DFT results

FeCuBaAs2 (F222) / DFT-PBE / net moment 0.0 μB per atom
MnO2 (P42nm), +2% biaxial strain in the (001) plane, other dimensions held / DFT-PBE / largest spin moment on one atom 2.542 μB / mean in-plane stress, positive in tension 8.655 GPa [experimental value: unstrained MnO2 (P42/mnm): ordered moment 2.34 μB (for Mn)]
Hf3ZrO8 (Cmmm), at 10 GPa / optB88-vdW / calculated smallest direct gap 3.638 eV
VNb2TaO10 (Pm), +2% uniaxial strain along [010], other dimensions held / PBEsol+U / calculated band gap 1.5 eV
Sn4Pb (I-4m2) / DFT-PBEsol / energy of formation 0.1 eV per atom
ordered AlP0.375As0.625 (Pm) / DFT (LDA) (remark: doubtful: it includes the strain energy of another functional's geometry) / energy of formation -0.5 eV per atom
Na6NAs (P-6m2) / DFT-PBEsol / lattice constant a 4.795 Å / lattice constant c 8.355 Å / density 2.265 g/cm³ / mean distance to the nearest neighbour 2.652 Å
ordered W0.5Mo0.5N (Imm2), +1% uniaxial strain along [010] / DFT-PBEsol / density of states within about 0.2 eV of the Fermi level 0.434 states/eV per atom / energy relative to the unstrained cell 2.104 meV/atom / uniaxial stress, positive in tension 6.689 GPa
sinoite (Si2N2O), -4.5% biaxial strain in the (010) plane, other dimensions held / PBE0@PBE / calculated smallest direct gap 8.199 eV
TiO2 (P3221), -1.6% uniaxial strain along [1-100] / PBEsol+U / mean electron mass 1.40 electron masses [experimental value: unstrained TiO2 (anatase, I41/amd): electron mass 1 m_e (smallest effective mass, slightly oxygen-deficient)]
Hf4CN2 (I4/mmm) / DFT-PBEsol / density 13.50 g/cm³ / mean distance to the nearest neighbour 2.224 Å
Sn2Si3C4Ge (R3m) / MACE-MPA-0 (machine-learned potential) / shear modulus (Hill average) 55.82 GPa / Young's modulus (Hill average) 147.3 GPa / elastic constant C11 201.9 GPa / elastic constant C12 88.94 GPa / elastic constant C13 97.85 GPa / elastic constant C33 265.8 GPa